{"compound": "Zn3CdMg2O6", "space_group": "P3m1", "system": "biaxially strained by +2% in the (11-20) plane", "method": "GGA-PBE", "V/N [Å^3/atom]": 11}
{"compound": "CO2", "space_group": "I-4m2", "method": "DFT-LDA", "V/N [Å^3/atom]": 8, "expt.": "CO2 (Pa-3): volume = 14.82 Å³/atom (150 K, diffraction)"}
{"compound": "SnSrO3", "space_group": "Pm-3m", "system": "at 10 GPa", "method": "GGA-PBEsol", "V/N [Å^3/atom]": 13, "expt.": "SnSrO3 (Pnma) at ambient pressure: volume = 13.07 Å³/atom (diffraction)"}
{"compound": "ordered Sn0.75Ge0.25Se2", "space_group": "C2/m", "method": "DFT-LDA", "V/N [Å^3/atom]": 24}
{"compound": "CdLi2SiS4", "space_group": "I-4", "system": "-2% [001] uniaxial strain", "method": "PBE+D3(BJ)", "V/N [Å^3/atom]": 20}
{"compound": "GaCu2Ag", "space_group": "P4/mmm", "system": "biaxially strained by +2% in the (001) plane", "method": "r2SCAN meta-GGA", "V/N [Å^3/atom]": 14}
{"compound": "monoclinic ZrO2", "system": "biaxially strained by -0.5% in the (010) plane", "method": "PET-OMat-S (machine-learned potential)", "V/N [Å^3/atom]": 12, "expt.": "unstrained ZrO2 (P21/c): volume = 11.88 Å³/atom (diffraction)"}
{"compound": "NiCo3Si8", "space_group": "Pmmm", "method": "GGA-PBE", "V/N [Å^3/atom]": 13}
{"compound": "NaCl-type AgI", "method": "GFN1-xTB (tight binding)", "V/N [Å^3/atom]": 29, "expt.": "AgI (P6mm): volume = 34.45 Å³/atom (diffraction)"}
{"compound": "SnZn4SSe4", "space_group": "C2/m", "method": "GGA-PBEsol", "V/N [Å^3/atom]": 19}
{"compound": "Zn2CdMgO4", "space_group": "Amm2", "method": "PBEsol+D3", "V/N [Å^3/atom]": 13}
{"compound": "fcc Sn", "system": "+2.4% [111] uniaxial strain", "method": "PET-MAD-S 1.6 (machine-learned potential)", "V/N [Å^3/atom]": 27, "expt.": "unstrained Sn (I41/amd): volume = 27.06 Å³/atom (298 K, diffraction)"}
{"compound": "FeCo", "space_group": "Pmm2", "system": "biaxially strained by -1% in the (001) plane", "method": "GGA-PBEsol", "V/N [Å^3/atom]": 11, "expt.": "unstrained FeCo (Pm-3m): volume = 11.66 Å³/atom (diffraction)"}
{"compound": "Pd2TiTaSi4", "space_group": "Pm", "system": "at 2.5 GPa", "method": "GGA-PBE", "V/N [Å^3/atom]": 15}
{"compound": "CuAgTi2", "space_group": "P4mm", "method": "GGA-PBEsol", "V/N [Å^3/atom]": 15}
{"compound": "AlGaIn2O6", "space_group": "R3", "method": "GGA-PBEsol", "V/N [Å^3/atom]": 11}
{"compound": "InGa3P4", "space_group": "P-4m2", "method": "GGA-PBEsol", "V/N [Å^3/atom]": 21}
{"compound": "FeMg3Si2O8", "space_group": "Pmc21", "system": "+1.5% [010] uniaxial strain", "method": "GGA-PBEsol", "V/N [Å^3/atom]": 11}
{"compound": "cubic RbPbI3", "space_group": "Pm-3m", "method": "r2SCAN meta-GGA", "V/N [Å^3/atom]": 51}
{"compound": "Re7Ta3", "space_group": "P3m1", "method": "GGA-PBEsol", "V/N [Å^3/atom]": 16}
{"compound": "Ga2SbF", "space_group": "P-6m2", "method": "DFT-LDA", "V/N [Å^3/atom]": 23}
{"compound": "HgS", "space_group": "P63mc", "method": "GGA-PBEsol", "V/N [Å^3/atom]": 26, "expt.": "HgS (F-43m): volume = 25.05 Å³/atom (diffraction)"}
{"compound": "ReNbS2Te2", "space_group": "P-6m2", "method": "rev-vdW-DF2", "V/N [Å^3/atom]": 22}
{"compound": "V3Si", "space_group": "Fm-3m", "method": "GGA-PBEsol", "V/N [Å^3/atom]": 13, "expt.": "V3Si (Pm-3n): volume = 13.03 Å³/atom (diffraction)"}